## Au1 Mg4 Pd1 Pt2(101̄0) slab (space group R3̄m), 6.5 Å thick
r²SCAN+SOC results
remark: doubtful: it includes the strain energy of another functional's geometry
surface energy σ: 1.37 J/m2

## PdNb2Se3S3 (space group Cm)
rVV10 results
formation energy: -0.80 eV atom⁻¹

## HfTa2MoC4 (space group I-4m2), neutral Mo vacancy, 32-atom cell, from the pure elements
HSE06 hybrid DFT results
remark: doubtful: it includes the strain energy of another functional's geometry
formation energy: 3.14 eV

## Al2 La1 Y1(110) slab (space group P4/mmm), 10.3 Å thick
r²SCAN+rVV10 results
surface energy σ: 1.14 J/m2

## Co3 Cu3 Ta2(010) slab (space group Cm), 7.2 Å thick
DFT-LDA results
net magnetic moment μ: 0.07 μ_B/atom

## K5 Li1 Sb2 (space group R3̄m), Zn(Li), substituted fraction x = 1/4
HSE06 hybrid DFT results
computed maximum bandgap in the neighbourhood of the Fermi energy: 0.988 eV
computed highest occupied to lowest unoccupied eigenvalue gap: 0.000 eV

## B2 RhAl (space group Pm-3m), Re substituting for Al, 1 in 16
DFT (PBEsol) results
substitutional energy: 4.55 eV

## D022 TaAl3 (space group I4/mmm), Be substituting for Al (site 1 of 2), 6.67% Be
r2SCAN meta-GGA results
electronic density of states near the Fermi level (within about 0.4 eV): 0.204 states/eV per atom

## Cl1 Hf2 Pd2 Te7 (space group Cm), far configuration
r²SCAN+rVV10+SOC results
electronic density of states near the Fermi level (within about 0.4 eV): 0.399 states/eV per atom

## As3 Bi1(0001) slab (space group R3̄m), 3.7 Å thick
v2-sregTM results
valence band maximum below the vacuum level: 5.32 eV

## Al2 As2 Ga5 P5 (space group Cm), neutral V(Ga) (site 5 of 5), cell size N_atoms = 28
r2SCAN meta-GGA results
average outward displacement of the defect's nearest neighbors: -0.048 Å
maximum atomic displacement in the host lattice: 0.131 Å

## M'-YTaO₄, Au(Ta), substituted fraction x = 1/4
B1WC results
computed maximum bandgap in the neighbourhood of the Fermi energy: 3.232 eV
computed highest occupied to lowest unoccupied eigenvalue gap: 3.232 eV
lab value: undoped YTaO4 (P2/c): band gap = 5.1 eV (powder, absorption edge and luminescence excitation)